Simulation summary

Formula, Symmetry, Functional, Remark, Cell volume per atom [A^3/atom], experiment
chalcopyrite BeSiAs2, I-42d, HSE06 hybrid DFT, -, 18.9, -
mu-phase Ni6Ta7, -, GGA-PBEsol, -, 14.0, -
lanthanum yttrium oxide (LaYO3), No. 191, GGA-PBEsol, -, 20.2, -
Mo3AsP2, R32, MS0, -, 14.8, -
intermetallic Co2Ni3, No. 12, HSE06 hybrid DFT, doubtful: the cell isn't fully relaxed, 11.6, -
NiPS, No. 29, MACE-MPA-0 (machine-learned potential), -, 14.4, NiPS (P213): volume = 14.16 Å³/atom (diffraction)
intermetallic Y2Co2IrRh, No. 12, GGA-PBEsol, not the ground state, 15.9, -
KHI2, No. 140, GGA-PBEsol, -, 33.4, -
molybdenum palladium selenide (MoPd3Se8), No. 148, r2SCAN meta-GGA, "doubtful: a missing or small moment may come from starting with too little spin, or none", 19.9, -
Ge2C3, Cm, MACE-MPA-0 (machine-learned potential), -, 11.1, -
ordered LaP0.8Sb0.2, No. 12, GGA-PBEsol, -, 28.0, -
TaNbAu4, Cmmm, r2SCAN meta-GGA, -, 17.2, -
intermetallic In6GaSn2, No. 12, DFT-LDA, -, 24.3, -
AlAuClBr3, No. 1, rVV10, -, 30.8, -
Ba3SiS4O, No. 160, r2SCAN+D3(BJ), -, 27.6, -
KTaN2, I-42d, GGA-PBEsol, -, 18.1, -
intermetallic Ca4Ag3Bi, No. 166, vdW-DF-cx, -, 25.7, -
Sc2RhPd, P4/mmm, GGA-PBEsol, -, 16.8, -
iron gallium germanide (Fe3Ga2Ge4), No. 63, SevenNet-0 (machine-learned potential), doubtful: it relaxed to a cell whose proportions differ from the given one's by over 8%, 14.1, -
Mg2SbPO6, Cmcm, GGA-PBEsol, -, 12.1, -
HfNb2Si2, P4/mbm, r2SCAN+SOC, -, 16.4, -
Ti2Cr2CuTe8, Imm2, GGA-PBEsol, -, 24.9, -
CoSrTeO5, No. 15, r2SCAN meta-GGA, -, 13.6, -
CsRbSr2Cl6, Cmmm, r2SCAN meta-GGA, -, 34.8, -